PBEsol predicts that Zn4SSe2Te (C2/m, #12) has an electronic density of states near the Fermi level (within about 0.2 eV) of 0.170 states/eV per atom.
PET-OMAD-S (machine-learned potential) gives hafnium tantalum niobium nitride (HfTaNb4N6) (Pm, #6) a G_H of 162.0 GPa, an E_VRH of 408.8 GPa, a Poisson's ratio (Voigt–Reuss–Hill average) of 0.262, a polycrystalline P-wave velocity of 6.864 km/s, a v_t (polycrystal) of 3.900 km/s and an elastic-constant Debye temperature T_D of 587.8 K.
MACE-MPA-0 (machine-learned potential) predicts that Ba2LaAu3O7 (Pmmm) has a lowest zone-center optical phonon frequency (negative if imaginary) of -176.0 1/cm.
PBEsol gives magnesium zinc tin oxide (MgZnSn2O6) (R3, #146) (biaxially strained by -1.5% in the (0001) plane) (remark: doubtful) a m_h* (harmonic average over directions) of 1.896 mₑ.
PBEsol gives Th3Si2 (P4/mbm) (+2% biaxial strain in the (100) plane, other dimensions held) a lowest zone-center optical phonon frequency (negative if imaginary) of 63.29 1/cm.
r2SCAN+D3(BJ) gives CuO2 (Cmcm) an electronic density of states near the Fermi level (within about 0.2 eV) of 0.933 states/eV per atom.
PBE gives HfZr2TaSi4 (Pmmm) (at 4.5 GPa) a calculated energy gap of 0.00 eV.
optB88-vdW gives Sb2Te3 (R-3m, #166) (biaxially strained by -2% in the (0001) plane) a lowest zone-center optical phonon frequency (negative if imaginary) of 48.53 1/cm.
CHGNet 0.3.0 (machine-learned potential) gives pyrite-type PdSb2 (-1% uniaxial deformation along [110]) a volume of 23.6 Å^3/atom. In experiments on unstrained PdSb2 (Pa-3), the volume is 22.45 Å³/atom (diffraction).
PBE predicts that MnCoAlSi (F-43m) (+0.75% uniaxial strain along [111]) (remark: doubtful) has an electronic density of states near the Fermi level (within about 0.2 eV) of 0.743 states/eV per atom.
PBE gives GeSn2 (I-4m2) a lowest zone-center optical phonon frequency (negative if imaginary) of 41.00 1/cm.
PBE0 gives SnGe3Se4 (Cm, #8) (+6.75% shear deformation between [001] and [010]) a calculated smallest direct gap of 0.976 eV.
r2SCAN predicts that lanthanum scandium aluminum oxide (LaScAl2O6) (I-42m, #121) has a m_h* (harmonic average over directions) of 1.063 mₑ.
BLYP gives A15 Ta3Si (Pm-3n) a volume of 17.5 Å^3/atom.
PBE gives magnesium tin arsenide (MgSnAs2) (R3m, #160) (remark: doubtful) an electronic density of states near the Fermi level (within about 0.2 eV) of 0.065 states/eV per atom.
MACE-MPA-0+D3(BJ) (machine-learned potential) predicts that Sn5S8Se2 (P-3m1) (P-3m1 order with 20% unlike pairs) (remark: without LO-TO splitting) has a highest optical phonon frequency at Γ of 344 1/cm.